Simulation summary

We ran DD-r2SCANH on C$_2$H$_8$IN (space group C2/m) and found that its theoretical E$_g$ is 7.19 eV.

We ran PBEsol on Ba3 Hf1 O9 Ti2 (space group Amm2) (biaxially strained by -1.5% in the (010) plane) and found that its electron effective mass is 1.73 m₀.

We ran PBEsol on C3 Nb1 Ta3 W2 (space group P3m1) (ordered P3m1 structure with 25% unlike-atom pairs) and found that its mean density of states in a window of roughly ±0.4 eV centred on E$_F$ is 0.345 states/eV per atom and its E − E(P3m1 order, 0% unlike pairs) is -17.11 meV/atom.

When AuPd2CuSn2 (space group P3m1) (+0.5% uniaxial strain along [1-100]) is calculated with HSE12, the atomic volume is 16.9 Å^3/atom.

We ran OFR2 on Cu1 Mg5 Ni2 O8 (space group P4/mmm) (remark: doubtful: it includes the strain energy of another functional's geometry) and found that its formation energy per atom is -2.04 eV per atom.

When Ag1 F4 Ni1 (space group P2$_1$/c) (90° spiral spin structure) is calculated with PBEsol+U, the total magnetic moment per atom is 0.00 μB per atom.

We ran PBEsol+U on H12 Mn1 O9 Te1 (space group R3) (at a pressure of 3 GPa) and found that its total magnetic moment per atom is 0.22 μB per atom.

We ran MACE-MPA-0 (machine-learned potential) on Hf1 Ni1 (space group Pm$\bar{3}$m) (cell parameters taken from NiTi) and found that its longitudinal acoustic velocity (polycrystalline average) is 4.812 km s⁻¹, its polycrystalline transverse sound velocity is 1.899 km s⁻¹ and its Debye temperature from elastic constants is 267.6 K.

We ran AK13 on C$_3$H$_7$PO$_2$ (space group P$\bar{1}$) (remark: doubtful) and found that its electron effective mass is 4.53 m₀.

When Ag1 Ca1 Te2 (space group P4/mmm) is calculated with PBEsol, the reflectance (589 nm) is 22.71 %, the index of refraction n for 589 nm light is 2.335, the imaginary part of the refractive index at 589 nm is 0.980, the index of refraction n for 193 nm light is 1.491 and the imaginary part of the refractive index at 193 nm is 1.981.

We ran MACE-MPA-0 (machine-learned potential) on SnAs4Se7 (space group P-3m1) (remark: doubtful: it includes the strain energy of another functional's geometry) and found that its formation energy per atom is -0.14 eV per atom.

When Co1 Cr3 (space group Pm$\bar{3}$n) (-0.8% uniaxial strain parallel to [001]) is calculated with PBEsol, the total magnetic moment per atom is 0.33 μB per atom.

We ran SCAN+rVV10 on Co2 Ni9 Pd1 (space group P4/mmm) (remark: doubtful: it includes the strain energy of another functional's geometry) and found that its formation energy per atom is 0.00 eV per atom.

When Hf1 In2 Rh4 Si1 (space group P4/mmm) is calculated with r2SCAN+SOC, the mean density of states in a window of roughly ±0.2 eV centred on E$_F$ is 0.448 states/eV per atom.

We ran r2SCAN+D3(BJ) on C16H28N2O2Zn (space group C2) and found that its theoretical minimum direct band gap is 3.094 eV.

When K2 Se5 (space group C2/m) is calculated with PET-MAD-S 1.6 (machine-learned potential), the formation energy per atom is -0.71 eV per atom.

When In3 Pt4 Y2 (space group P$\bar{3}$m1) (cell parameters taken from Y$_2$Co$_4$In$_3$) is calculated with r2SCAN, the mean density of states in a window of roughly ±0.2 eV centred on E$_F$ is 0.374 states/eV per atom.

When Al2 Mg1 Si1 Zn1 (space group I4mm) (+3% uniaxial strain parallel to [110]) is calculated with PBEsol, the atomic volume is 17.8 Å^3/atom.

When Bi1 Ga2 Sb1 (space group P$\bar{4}$m2) is calculated with r2SCAN, the formation energy per atom is -0.12 eV per atom.

In the lab, O2 V1 (P21/c) shows a formation enthalpy of -715.94 kJ/mol (298 K). When O2 V1 (space group Pa$\bar{3}$) is calculated with SOGGA11, the formation energy per atom is -1.71 eV per atom.

We ran HISS+SOC on Al5 Co2 Ta1 (space group I4/mmm) and found that its lowest optical-branch frequency at the BZ center (negative for an imaginary mode) is 139.8 cm^-1.

When Ba1 Mn1 O6 Sr1 Zr1 (space group F$\bar{4}$3m) (ferromagnetic alignment) is calculated with HSE06, the largest atomic spin magnetic moment is 2.586 μ_B.

We ran PET-OMat-S (machine-learned potential) on Co1 La1 Zn3 (space group Pm$\bar{3}$m) and found that its atomic volume is 19.8 Å^3/atom.

We ran PBEsol on O3 Se1 Zn4 (space group I$\bar{4}$2m) (cell parameters taken from Zn$_4$O$_3$S) and found that its average nearest-neighbor distance ⟨d$_{NN}$⟩ is 2.016 Å and its average Se-site bond length (4 nearest neighbors) is 2.336 Å.

Measurements on unstrained Ga4 Ge1 Pb4 S12 (P-421c) find a band gap of 2.35 eV (optical spectrum). We ran HSE06 on Ga4 Ge1 Pb4 S12 (space group P$\bar{4}$2$_1$c) (biaxially strained by +1.2% in the (001) plane) and found that its theoretical E$_g$ is 3.25 eV.

We ran optPBE-vdW on Nb1 Re2 Se2 Te4 (space group P3m1) and found that its atomic volume is 26.2 Å^3/atom.

We ran AK13 on Be1 Mg3 S4 (space group P$\bar{4}$3m) (remark: doubtful) and found that its electron effective mass is 0.56 m₀.

We ran MACE-MPA-0 (machine-learned potential) on Nb2Ni2Zn3 (space group C2/m) and found that its bulk modulus is 139 GPa.

When Ag1 Ni8 Sn3 (space group P$\bar{6}$m2) is calculated with PET-OMat-S (machine-learned potential), the C$_{44}$ is 16.16 GPa, the Poisson's ratio ν$_H$ in the Hill approximation is 0.400, the longitudinal acoustic velocity (polycrystalline average) is 4.533 km s⁻¹, the polycrystalline transverse sound velocity is 1.848 km s⁻¹ and the Debye temperature from elastic constants is 259.9 K.

When La4 Pd1 Pt1 Zn2 (space group Pmm2) is calculated with PET-OMat-S (machine-learned potential), the arithmetic mean of the Voigt and Reuss shear moduli is 13.45 GPa, the E$_{VRH}$ is 37.19 GPa, the Poisson's ratio ν$_H$ in the Hill approximation is 0.382, the longitudinal acoustic velocity (polycrystalline average) is 3.028 km s⁻¹, the polycrystalline transverse sound velocity is 1.322 km s⁻¹ and the Debye temperature from elastic constants is 148.8 K.

We ran r2SCAN on O7 Pb1 Ti3 (space group P2$_1$/m) (+1.5% uniaxial strain parallel to [010]) and found that its atomic volume is 12.3 Å^3/atom.

We ran PBEsol on Cu1 Fe1 Rb1 Te2 (space group I$\bar{4}$m2) (remark: not the ground state) and found that its atomic volume is 25.9 Å^3/atom.